Compound  Space group  Functional  Remark  Calculated Eg [eV]  lab value
MgPbP2O8  C2/m, #12  B3PW91  -  3.03  -
BaHfN2  P4/nmm, #129  HSE06  doubtful: the pseudopotential, basis or grid may have caused an error  1.99  band gap = 2.17 eV (polycrystal, optical absorption edge)